compound  symmetry  case  functional  remark  result  measured
Zr2YN3  No. 139  -  r²SCAN  -  lattice constant a 3.312 Å; unit-cell parameter c 14.02 Å; calculated density 6.769 g/cm3; average nearest-neighbor distance ⟨d_NN⟩ 2.285 Å  -
CH3N3O2Se  No. 2  at 6 GPa  rVV10  -  calculated direct band gap 3.046 eV  -
Ni2W  No. 12  -  GGA-PBEsol  without LO-TO splitting  ω_max(Γ) 254 1/cm  -
Co3Ni  P-6m2  at 4 GPa  WC  -  D(E) averaged from about 0.2 eV below to about 0.2 eV above E_F 0.951 states/eV per atom; average v_F 3.059 10⁵ m/s; spin polarization near the Fermi level -66.48 %; largest local spin magnetic moment μ_spin 1.630 μ_B; M_orb for the most magnetic atomic species 0.077 μ_B  -
Cd2CaCs2Te4  No. 12  -  SOGGA11-X  -  calculated bandgap 3.7 eV  -
ordered PbS0.125Se0.875  No. 187  -  HSE  -  calculated bandgap 1.7 eV  -
WSrO4  No. 141  on the lattice of BaWO4  r²SCAN  -  C33 79.12 GPa; C44 17.67 GPa; Poisson's ratio from the Hill-averaged bulk and shear moduli 0.254; longitudinal wave speed c_L in a polycrystal 3.292 km s⁻¹; shear sound speed (polycrystalline) 1.891 km s⁻¹; Debye temperature derived from elastic moduli 233.0 K  -
Ti4InP3  P63/mmc  -  r²SCAN  -  cell volume per atom 17 Å³ per atom  -
Al4BPAs4  No. 44  on the lattice of Ga4BPAs4  evGW0@r2SCAN  -  calculated direct band gap 1.536 eV  -
chalcopyrite CdGeP2  No. 122  +4.5% biaxial strain in the (001) plane  M06-SX  -  calculated bandgap 1.4 eV  unstrained CdGeP2 (I-42d): band gap 1.8 eV (0 K)
ordered Mg0.5Cd0.5B2  No. 69  -  r²SCAN  -  ΔE_f 0.2 eV/atom  -
AlLiO2  No. 194  -  MS2  -  reciprocal of the direction-averaged inverse hole effective mass 1.156 m_0  -
PdCo2GeSi2  No. 123  at 12 GPa  GGA-PBEsol  -  R at 589 nm 50.06 %; 589 nm refractive index 2.441; extinction coefficient at 589 nm 2.777; 193 nm refractive index 2.748; extinction coefficient at 193 nm 2.606  -
Zr2IrCo  R-3m  -  r²SCAN  -  D(E) averaged from about 0.4 eV below to about 0.4 eV above E_F 0.490 states/eV per atom; largest local spin magnetic moment μ_spin 1.603 μ_B  -
Cu2Ag2O3  No. 141  -  GGA-PBEsol  doubtful  cell volume per atom 13 Å³ per atom  volume 13.22 Å³/atom (diffraction)
Sc2MnGeO6  R3  -  r²SCAN  doubtful  reciprocal of the direction-averaged inverse hole effective mass 3.437 m_0  -
Pd8SbP2  No. 12  -  r2SCAN+SOC  doubtful: it includes the strain energy of another functional's geometry  ΔE_f -0.5 eV/atom  -
ordered ZrS1.5Se0.5  -  sheet  GGA-PBEsol  -  EA 5.3 eV  -
TiSb  No. 198  -  GGA-PBEsol  -  Poisson's ratio from the Hill-averaged bulk and shear moduli 0.264; longitudinal wave speed c_L in a polycrystal 5.231 km s⁻¹; shear sound speed (polycrystalline) 2.962 km s⁻¹; Debye temperature derived from elastic moduli 367.2 K  -
C6H11Cl3O2  No. 14  at 4 GPa  optPBE-vdW  -  calculated direct band gap 5.399 eV  -
SrRhAs  P213  -  HSE  -  calculated bandgap 0.0 eV  -
MgZnSn2P4O16  C2/m  +3% biaxial strain in the (001) plane, other dimensions held  r²SCAN  -  average nearest-neighbor distance ⟨d_NN⟩ 1.610 Å; d_min(O–first shell) 1.490 Å; longest center-to-vertex distance in the O coordination polyhedron 1.577 Å  -
UCr2  Fd-3m  -  HSE  -  ΔE_f 1.1 eV/atom  -
CaGe2O5  No. 2  at 12 GPa  LDA  -  calculated direct band gap 3.282 eV  -
FeNi9Cu2  P4/mmm  -  mTASK  -  calculated bandgap 0.0 eV  -
Ni4LaSi  No. 65  -  AM05  -  D(E) averaged from about 0.2 eV below to about 0.2 eV above E_F 0.617 states/eV per atom  -
YLaO3  No. 148  R-3 order with 50% unlike pairs  SevenNet-l3i5+D3(BJ) (machine-learned potential)  -  ΔE_f -3.5 eV/atom  -
SnTi3  No. 221  +0.8% biaxial strain in the (001) plane  HSE12s  -  cell volume per atom 18 Å³ per atom  -
LaTlSeTe  P-6m2  -  r²SCAN  -  C13 24.42 GPa; C33 53.52 GPa; C44 16.07 GPa; Poisson's ratio from the Hill-averaged bulk and shear moduli 0.303; longitudinal wave speed c_L in a polycrystal 2.982 km s⁻¹; shear sound speed (polycrystalline) 1.586 km s⁻¹  -
ordered Hg0.2Zn0.8Te  No. 160  +2% uniaxial strain along [0001]  Stillinger-Weber (force field)  -  cell volume per atom 30 Å³ per atom  -
RhPd2Fe  No. 119  -  LDA  -  D(E) averaged from about 0.2 eV below to about 0.2 eV above E_F 1.312 states/eV per atom; average v_F 2.532 10⁵ m/s; spin polarization near the Fermi level 10.46 %; largest local spin magnetic moment μ_spin 2.961 μ_B; MAE per atom (> 0 for easy axis) -0.183 meV/atom; uniaxial magnetocrystalline anisotropy constant K_u (positive for easy axis) -2.203 MJ/m³  -
ZnRh6Ir  No. 123  -  GGA-PBEsol  -  frequency of the lowest Γ-point optical mode (negative values denote imaginary frequencies) 127.3 1/cm  -